CsRbGeCl4 in #107, uniaxially strained by +2% along [110] | DFT-LDA | atomic volume 30 Å3/atom
MgBi4O8 in #2, biaxial ε_∥ = -1%, (001) plane | HSE06 hybrid DFT | atomic volume 15 Å3/atom
Cs2RhF5 in P4/mmm | DFT (PBEsol) | atomic volume 21 Å3/atom
cinnabar (HgS) in P3221, -1.5% biaxial strain in the (10-10) plane | rev-vdW-DF2 | atomic volume 24 Å3/atom; vs measured: unstrained HgS (P3221): volume = 23.55 Å³/atom (diffraction)
Li2PdH6 in #225 | MS1 | atomic volume 8 Å3/atom
GaInSe2 in #160 | vdW-DF-cx | atomic volume 25 Å3/atom
MgSiO3 in #155, 2 GPa | PET-OMAD-S (machine-learned potential) | atomic volume 9 Å3/atom; vs measured: MgSiO3 (Pbca) at ambient pressure: volume = 10.41 Å³/atom (diffraction)
CrCu5 in #65 | r²SCAN+rVV10 (remark: not the ground state) | atomic volume 12 Å3/atom